r²SCAN predicts that LiO3Pa [R3c] has a volume of 13 Å³ per atom. GGA-PBEsol predicts that anti-CdI2-type Ti2O [P-3m1] has a volume of 12 Å³ per atom. r²SCAN+rVV10 gives BaI3Rb [R-3] an energy of formation of -1.9 eV per atom. r²SCAN linear response, Monte Carlo gives KLaCo2O5 [P4/mmm] a Néel temperature by linear response of 778 K. r²SCAN predicts that full-Heusler MnNi2Sb has a largest atomic moment of 3.86 μB, a magnetisation of 0.92 T, a size of the spin polarisation at Fermi level of 20 % and a lead of parallel spins over the best other order of 8 meV per magnetic atom. Experiment gives it a saturation moment per atom of 0.88 μB (L2_1). PBEsol, harmonic predicts that BaBi2Sb [P3121] has a lowest optical phonon at Γ (negative if imaginary) by PBEsol of 23 cm⁻¹, a highest phonon at Γ without the LO shift by PBEsol of 121 cm⁻¹, a lowest phonon among the waves that double the cell (negative if imaginary) by PBEsol of -3 cm⁻¹ and a top of the phonon spectrum by PBEsol of 122 cm⁻¹. r²SCANh predicts that KAgF4 [I4/mcm] has a calculated least direct gap of 3.45 eV and a density of 3.78 g/cm³. In experiments on KAgF4 (I4/mcm), the density is 3.81 g/cm³ (KBrF4 type, powder, X-ray density). GW (G0W0@r²SCAN) gives BeO8SiV2 [P-4] (start: r²SCAN) a calculated band gap of 6.1 eV. GGA-PBEsol gives CsF7HfRb2 [P4/mbm] (compare: mixture) a band gap in PBEsol of 5.12 eV. HSE gives As5Co5Ta4 [I-4] a calculated least direct gap of 1.95 eV. r²SCAN+D4 gives HLuO2 [R3m] a calculated band gap of 4.7 eV. r²SCAN gives Mg3Cd4Pb5 [P4/mmm] a density of 8.51 g/cm³, a cohesive energy of 1.99 eV/atom and a states at Fermi level of 0.40 per eV per atom. r²SCAN predicts that CdNaSb [P4/nmm] has a volume of 28 Å³ per atom. r²SCAN+rVV10 predicts that K2ReI6 [P21/c] has a net moment of 0.0 μB per atom. a fit to the RPA's screening (on r²SCAN's bands) predicts that F6GeZn [R-3] has an inverse range of the screening of 1.45 Å⁻¹. r²SCAN+rVV10 gives O6SrV2 [C2/m] (spin-unpolarized) a density of 4.12 g/cm³ and a cohesive energy of 5.86 eV/atom. r²SCAN+rVV10 gives LuTe2Tl [R3m] a calculated least direct gap of 2.10 eV. GGA-PBE predicts that AuCuSe4 [P21/m] has a net moment of 0.0 μB per atom. r²SCAN gives F6Rb3Y [P-31c] a density of 3.24 g/cm³, an energy above competing phases of 35 meV/atom and a cohesive energy of 4.70 eV/atom. r²SCAN gives Be5C4MgSi [P-42m] an energy of formation of 0.2 eV per atom. r²SCAN predicts that tetragonal chalcocite (Cu2S) has a volume of 15 Å³ per atom. Experiment gives it a volume of 15.02 Å³/atom (diffraction). r²SCAN+rVV10 gives Cs3HSi5 [P63/mmc] a net moment of 0.0 μB per atom. GGA-PBE predicts that Br2Fe2O5Sr3 [I4/mmm] has a largest atomic moment of 3.29 μB, a magnetisation of 0.00 T and a lead of parallel spins over the best other order of -294 meV per magnetic atom. Experiment gives it an ordered moment of 4.08 μB (for Fe, 4 K, neutron powder diffraction). PBEsol+DMFT at 600 K with a fixed double counting, paramagnetic predicts that tetragonal spinel CoO4V2 (double counting: fixed, kelvin: 600) has a paramagnet's gap by DMFT of 0.3 eV, a paramagnet's largest lasting local moment along one axis by DMFT of 2.8 μB and a largest instantaneous local moment along one axis by DMFT of 2.81 μB. GGA-PBE predicts that GaV7 [Im-3m] has a density of 6.53 g/cm³, an energy above competing phases of 34 meV/atom, a cohesive energy of 5.11 eV/atom and a states at Fermi level of 1.29 per eV per atom. GGA-PBEsol predicts that F6HgPb [P21/m] has a net moment of 0.0 μB per atom. r²SCAN+U+rVV10 gives MoICl6 [C2/m] an energy of formation of -0.7 eV per atom. r²SCAN+rVV10 gives Cd3Cl10P12Si13 [P3] a net moment of 0.0 μB per atom. r²SCAN gives Ba4SnS5 [R-3m] an energy of formation of -2.0 eV per atom. r²SCAN gives Mn5O12Rb3 [P-1] (remark: the magnetic order is undecided) a net moment of 0.4 μB per atom. r²SCAN gives CoLaSi3 [I4mm] a density of 5.60 g/cm³, an energy above competing phases of -5 meV/atom, a cohesive energy of 5.15 eV/atom and a states at Fermi level of 0.37 per eV per atom. r²SCAN gives LiCdSb [F-43m] a density of 5.36 g/cm³, an energy above competing phases of -52 meV/atom and a cohesive energy of 2.21 eV/atom.